DFT results

## cubic vanadium nitride in Fm-3m, at a pressure of 9 GPa
GFN1-xTB (tight binding) results
volume: 8 Å³ per atom
lab value: VN (Fm-3m) at ambient pressure: volume 8.82 Å³/atom (293 K, diffraction)

## orthorhombic ordered LiFeP0.25As0.75 in Amm2
MACE-MPA-0 (machine-learned potential) results
remark: without LO-TO splitting
highest zone-center phonon frequency: 343 cm⁻¹